Computed values

## LiBeP (P4/nmm, no. 129)
HSE06 results
atomic volume: 12.9 Å^3/atom
experimental value: volume = 13.15 Å³/atom (diffraction)

## Co5Ga6(011) surface (Immm, no. 71), ISPIN = 1
PBEsol results
surface energy per unit area: 1.87 J m-2

## NaCaAsO4 (Pnma, no. 62)
HSE06 results
computed VBM–CBM gap: 5.71 eV

## antiperovskite Sr3GeO (Pnma, no. 62), start: HSE06
G0W0@HSE06 (with r2SCAN's spin-orbit coupling added) results
lowest direct QP gap from one-shot GW on HSE06 with spin-orbit interaction included: 1.07 eV
minimum direct gap minus fundamental gap (G0W0 on HSE06, with spin-orbit coupling): 0.00 eV

## CaCo2P2 (I4/mmm), (103) surface, no spin
r2SCAN+rVV10 results
surface energy per unit area: 1.28 J m-2

## Zn4B6O13 (I-43m)
HSE06 results
computed VBM–CBM gap: 5.44 eV
experimental value: band gap = 5.8 eV

## Ti8N7(100) surface (Fm-3m, no. 225)
r2SCAN results
CO adsorption energy using the regularized-restored SCAN (r²SCAN) functional: -3.476 eV

## Cs6OBr4 (R-3c, no. 167)
r2SCAN results
computed VBM–CBM gap: 2.34 eV

## Cu16Si8TeSe16S7 (Pm, no. 6)
r2SCANh results
computed VBM–CBM gap: 1.76 eV

## Bi2OSe2 (R-3m, no. 166)
HSE06+D3 results
computed VBM–CBM gap: 0.40 eV

## DyPdCu4 (F-43m, no. 216)
r2SCAN results
E_form: -0.38 eV/atom

## BaGa2I6 (R3)
r2SCAN+rVV10 results
volumetric mass density: 4.41 g cm⁻³
decomposition energy ΔEd (compound minus competing phases): 5 meV/atom
E_coh: 2.92 eV/atom

## ZnGeTeO6 (P312, no. 149)
r2SCAN+rVV10 results
net magnetization: 0.00 μB per atom

## BiScS3 (P2_1/m, no. 11)
r2SCAN+rVV10 results
volumetric mass density: 4.77 g cm⁻³
E_coh: 4.48 eV/atom

## NbMo(001) surface (Cmmm, no. 65)
r2SCAN results
surface energy per unit area: 2.76 J m-2

## tin sesquioxide(100) surface (P2_1/c, no. 14)
band alignment in G0W0 (on r2SCAN's bands) results
IP (G0W0): 6.40 eV
electron affinity χ at the G_0W_0 level: 3.34 eV